Simulation summary

DD-r2SCANH gives a neutral H interstitial in MgCdZn4Te6 (space group P1) (36-atom cell) a theoretical largest spacing between adjacent energy levels near the Fermi level of 1.178 eV, a theoretical occupied-unoccupied gap of 1.028 eV, a total spin magnetic moment of the cell of 1 Bohr magnetons and a largest local spin magnetic moment μ_spin of 0.146 Bohr magnetons.

SCAN+rVV10 gives strontium yttrate (space group I4_1/amd) a theoretical largest spacing between adjacent energy levels near the Fermi level of 4.210 eV and a theoretical occupied-unoccupied gap of 4.210 eV. In the lab, SrY2O4 (Pnma) shows a band gap of 6.1 eV (vacuum-ultraviolet reflectance).

evGW@r2SCAN gives a neutral Al-on-In antisite (site 3 of 3) in In3Ga4AlAs8 (space group Amm2) (32-atom cell) a theoretical largest spacing between adjacent energy levels near the Fermi level of 1.081 eV and a theoretical occupied-unoccupied gap of 1.081 eV.

HSE06 gives a Si dopant on a B site in Al2As6BGa3 (space group C2) (16.7% Si) a theoretical largest spacing between adjacent energy levels near the Fermi level of 1.716 eV and a theoretical occupied-unoccupied gap of 0.000 eV.

LDA gives a Pb dopant on a Na site in AgBaNaSe4Sn (space group I-4) (1 in 4) a theoretical largest spacing between adjacent energy levels near the Fermi level of 0.745 eV and a theoretical occupied-unoccupied gap of 0.000 eV.

DD-r2SCANH gives a Te dopant on a Br site in BrCuH6N2 (space group C2/c) (25% Te) a theoretical largest spacing between adjacent energy levels near the Fermi level of 2.127 eV, a theoretical occupied-unoccupied gap of 1.753 eV, a total spin magnetic moment of the cell of 1 Bohr magnetons and a largest local spin magnetic moment μ_spin of 0.262 Bohr magnetons.

HSE06 predicts that a neutral F vacancy in ScF3 (space group R-3c) (32-atom cell) (remark: doubtful: a hybrid seldom loses a moment, so this one has probably kept a false state from its start) has a theoretical largest spacing between adjacent energy levels near the Fermi level of 7.514 eV, a theoretical occupied-unoccupied gap of 0.000 eV, a total spin magnetic moment of the cell of 0.000 Bohr magnetons and a largest local spin magnetic moment μ_spin of 0.000 Bohr magnetons.

HSE06 predicts that Bi2O12S3 (space group C2/c) has a theoretical largest spacing between adjacent energy levels near the Fermi level of 6.017 eV and a theoretical occupied-unoccupied gap of 6.017 eV.

mBEEF predicts that a Bi dopant on a Mg site in MgMoO6Sc2 (space group R3) (1 in 4) has a theoretical largest spacing between adjacent energy levels near the Fermi level of 0.544 eV and a theoretical occupied-unoccupied gap of 0.527 eV.

r2SCAN+rVV10 predicts that HfZrPtSe6 (space group Cm) has a theoretical largest spacing between adjacent energy levels near the Fermi level of 0.850 eV and a theoretical occupied-unoccupied gap of 0.850 eV.

HSE06+D3(BJ) predicts that As2OS2 (space group P1) has a theoretical largest spacing between adjacent energy levels near the Fermi level of 1.821 eV and a theoretical occupied-unoccupied gap of 1.821 eV.

TM predicts that a H dopant on an O site (next to 1 Ni and 2 W) in nickel tungsten oxide (space group P2/c) (12.5% H) (remark: not the ground state) has a theoretical largest spacing between adjacent energy levels near the Fermi level of 0.873 eV and a theoretical occupied-unoccupied gap of 0.000 eV. In the lab, NiWO4 (P2/c) shows an optical gap of 3.0 eV (from a Tauc plot that assumes an indirect gap, at room temperature, by optical absorption, on a platelet of compacted powder).

PBEsol predicts that a Cs dopant on a K site in F5H4K (space group I4_1/a) (1 in 4) has a theoretical largest spacing between adjacent energy levels near the Fermi level of 7.440 eV and a theoretical occupied-unoccupied gap of 7.440 eV.

MS0 predicts that a Cs dopant on a Rb site (5-fold site) in Rb2S3Si (space group C2/m) (1 in 12) has a theoretical largest spacing between adjacent energy levels near the Fermi level of 3.508 eV and a theoretical occupied-unoccupied gap of 3.508 eV.

HSE06 gives wurtzite-stannite Cu2CdGeS4 (space group Pmn21) a theoretical largest spacing between adjacent energy levels near the Fermi level of 1.718 eV and a theoretical occupied-unoccupied gap of 1.718 eV. Experimentally, it has a band gap of 2.05 eV (orthorhombic).

r²SCAN predicts that a neutral missing N atom (site 1 of 5) in AlGa3InN5 (space group Imm2) (50-atom cell) has a theoretical largest spacing between adjacent energy levels near the Fermi level of 2.037 eV and a theoretical occupied-unoccupied gap of 0.000 eV.

sX-LDA predicts that Bi2OSr4 (space group P2_1/m) has a theoretical largest spacing between adjacent energy levels near the Fermi level of 0.226 eV and a theoretical occupied-unoccupied gap of 0.226 eV.

DD-r2SCANH gives Ca substituting for La (19-fold site) in La2Ti2SiO9 (space group C2/m) (1 in 4) (remark: doubtful) a theoretical largest spacing between adjacent energy levels near the Fermi level of 2.900 eV.

HSE06 predicts that a Bi dopant on a Mg site in dimagnesium silicate (space group Fd-3m) (25% Bi) has a theoretical largest spacing between adjacent energy levels near the Fermi level of 1.398 eV, a theoretical occupied-unoccupied gap of 1.068 eV, a total spin magnetic moment of the cell of 1 Bohr magnetons and a largest local spin magnetic moment μ_spin of 0.209 Bohr magnetons. In experiments on undoped Mg2SiO4 (Pnma), the optical gap is 8.4 eV (optical absorption and reflectivity).

TM gives wolframite-type magnesium wolframate (space group P2/c) a theoretical largest spacing between adjacent energy levels near the Fermi level of 3.553 eV and a theoretical occupied-unoccupied gap of 3.553 eV. In the lab, it shows a band gap of 4.06 eV (wolframite, monoclinic).

HSE06 predicts that a neutral missing Rb atom in PdRb2Se2 (space group Immm) (35-atom cell) has a theoretical largest spacing between adjacent energy levels near the Fermi level of 1.782 eV and a theoretical occupied-unoccupied gap of 0.000 eV.

r2SCAN-L gives a La dopant on a Nb site in ζ-diniobium pentoxide (1 in 8) (remark: doubtful) a theoretical largest spacing between adjacent energy levels near the Fermi level of 1.278 eV. Experimentally, undoped Nb2O5 (orthorhombic T-phase, Pbam) has a band gap of 3.42 eV (powder, UV-vis spectroscopy).

HSE06 predicts that a neutral N vacancy (next to 3 In and 1 Sc) in ScIn3GaN5 (space group R3m) (30-atom cell) has a theoretical largest spacing between adjacent energy levels near the Fermi level of 1.558 eV, a theoretical occupied-unoccupied gap of 0.000 eV and a largest local spin magnetic moment μ_spin of 0.078 Bohr magnetons.

GW (G0W0 from r2SCAN) predicts that Al4AsNP2 (space group Pmm2) has a theoretical largest spacing between adjacent energy levels near the Fermi level of 1.663 eV and a theoretical occupied-unoccupied gap of 1.663 eV.

RS-DDH gives 2H-zinc monoselenide a theoretical largest spacing between adjacent energy levels near the Fermi level of 2.520 eV and a theoretical occupied-unoccupied gap of 2.520 eV. Experimentally, it has a band gap of 2.8 eV (wurtzite, 300 K, direct).

DD-r2SCANH predicts that a neutral O self-interstitial in Ag3MnO8P2 (space group P-1) (42-atom cell) has a theoretical largest spacing between adjacent energy levels near the Fermi level of 2.623 eV, a theoretical occupied-unoccupied gap of 2.623 eV and a largest local spin magnetic moment μ_spin of 3.533 Bohr magnetons.

HSE06 predicts that Ba3SiI2 (space group Fddd) has a theoretical largest spacing between adjacent energy levels near the Fermi level of 0.657 eV and a theoretical occupied-unoccupied gap of 0.657 eV.

r2SCAN-L predicts that BaO8Cl2 (space group Fddd) has a theoretical largest spacing between adjacent energy levels near the Fermi level of 6.093 eV and a theoretical occupied-unoccupied gap of 6.093 eV.

GW (G0W0 from PBEsol) gives a neutral O self-interstitial in CdO3Zn2 (space group P2_1) (24-atom cell) a theoretical largest spacing between adjacent energy levels near the Fermi level of 1.223 eV and a theoretical occupied-unoccupied gap of 1.223 eV.

BEEF-vdW predicts that Mg3S5Te3Zn5 (space group P3m1) has a theoretical largest spacing between adjacent energy levels near the Fermi level of 0.502 eV and a theoretical occupied-unoccupied gap of 0.502 eV.

HSE06 predicts that a Bi dopant on a Sn site in PtS7Sn3Te (space group R3m) (1 in 6) has a theoretical largest spacing between adjacent energy levels near the Fermi level of 0.526 eV and a theoretical occupied-unoccupied gap of 0.000 eV.

DD-RSH-CAM predicts that a Ge dopant on an O site in ilmenite cadmium metastannate (1 in 24) has a theoretical largest spacing between adjacent energy levels near the Fermi level of 2.396 eV and a theoretical occupied-unoccupied gap of 1.082 eV. As measured, undoped CdSnO3 (ilmenite, R-3) has a band gap of 3.07 eV.